{"compound": "CuAuInAlTe4", "space_group": "C2", "method": "PET-OMAD-S (machine-learned potential)", "volume [Å³/atom]": 30}
{"compound": "PtNi3Cu2Al4", "space_group": "P3m1", "method": "r²SCAN+rVV10", "volume [Å³/atom]": 14}
{"compound": "Hf2CoNiSi4", "space_group": "Pm", "method": "SevenNet-l3i5 (machine-learned potential)", "volume [Å³/atom]": 14}
{"compound": "Na2ReI6", "space_group": "P-31m", "method": "rVV10", "remark": "not the ground state", "volume [Å³/atom]": 37}
{"compound": "full-Heusler Ba2AuSb", "method": "r²SCAN+D4", "volume [Å³/atom]": 35}
{"compound": "Cd5S3SeTe", "space_group": "Imm2", "method": "PET-OMat-S+D3(BJ) (machine-learned potential)", "volume [Å³/atom]": 28}
{"compound": "La4AlInO", "space_group": "I4mm", "method": "SevenNet-0 (machine-learned potential)", "volume [Å³/atom]": 30}
{"compound": "AuGa", "space_group": "P6_3/mmc", "method": "PET-MAD-S 1.6 (machine-learned potential)", "volume [Å³/atom]": 19, "measured": "AuGa (Pnma): volume = 17.14 Å³/atom (diffraction)"}
{"compound": "Sr2CaNi9", "space_group": "R3m", "method": "DFT (PBEsol)", "volume [Å³/atom]": 15}
{"compound": "Ag9Cu", "space_group": "P4/mmm", "method": "DFT (PBEsol)", "volume [Å³/atom]": 16}
{"compound": "FeSO4", "space_group": "Pmn2_1", "method": "SevenNet-l3i5 (machine-learned potential)", "remark": "not the ground state", "volume [Å³/atom]": 12, "measured": "FeSO4 (Pnma): volume = 11.81 Å³/atom (293 K, diffraction)"}
{"compound": "PtInF6", "space_group": "C2/m", "method": "r²SCAN+D3(BJ)", "volume [Å³/atom]": 14}
{"compound": "PbSbO2I", "space_group": "Cmcm", "method": "DFT (PBEsol)", "volume [Å³/atom]": 21}
{"compound": "Fe2Pd8Al", "space_group": "C2/m", "method": "DFT (r2SCAN)", "volume [Å³/atom]": 14}
{"compound": "AuSn2Sb", "space_group": "R3m", "method": "DFT (PBEsol)", "volume [Å³/atom]": 26}
{"compound": "CrFe3Co8", "space_group": "Cm", "method": "MACE-MPA-0 (machine-learned potential)", "volume [Å³/atom]": 11}
{"compound": "SnSb3", "space_group": "R-3m", "method": "DFT (r2SCAN)", "volume [Å³/atom]": 31}
{"compound": "TaRu5Si4", "space_group": "P4/mmm", "method": "PET-OMAD-S (machine-learned potential)", "volume [Å³/atom]": 13}
{"compound": "Cs2ScInO4", "space_group": "P2/m", "method": "DFT (PBEsol)", "volume [Å³/atom]": 16}
{"compound": "SrIrSi", "space_group": "P4/nmm", "method": "DFT (PBEsol)", "volume [Å³/atom]": 23}
{"compound": "Ti5Co", "space_group": "P6_3/mmc", "method": "DFT (r2SCAN)", "volume [Å³/atom]": 16}
{"compound": "Ti2Pd3Ag", "space_group": "P4/mmm", "method": "MACE-MPA-0 (machine-learned potential)", "volume [Å³/atom]": 16}
{"compound": "Cs2SrMnBr6", "space_group": "P-3m1", "method": "hybrid DFT (HSE06)", "volume [Å³/atom]": 40}
{"compound": "LaPtGe2", "space_group": "Cmcm", "method": "hybrid DFT (HSE06)", "volume [Å³/atom]": 21}
{"compound": "CdAtCl", "space_group": "C2", "method": "PET-MAD-S 1.6 (machine-learned potential)", "volume [Å³/atom]": 39}
{"compound": "AlIn5Sb6", "space_group": "P31m", "method": "PET-OMAD-S+D3(BJ) (machine-learned potential)", "volume [Å³/atom]": 32}
{"compound": "ordered In0.5Ga0.5", "space_group": "Cmmm", "method": "DFT (PBEsol)", "volume [Å³/atom]": 22}
{"compound": "HgSiO3", "space_group": "R-3c", "method": "DFT (r2SCAN)", "volume [Å³/atom]": 10}
{"compound": "NaSbSe2", "space_group": "C2/m", "method": "hybrid DFT (HSE06)", "volume [Å³/atom]": 26}
{"compound": "LuFe4Ge2", "space_group": "P4_2/mnm", "method": "CHGNet 0.3.0 (machine-learned potential)", "volume [Å³/atom]": 14}
{"compound": "Y2InN", "space_group": "Cmcm", "method": "PET-MAD-S 1.6 (machine-learned potential)", "volume [Å³/atom]": 20}
{"compound": "Ba2Ag2S2Se", "space_group": "C2/m", "method": "hybrid DFT (HSE06)", "volume [Å³/atom]": 29}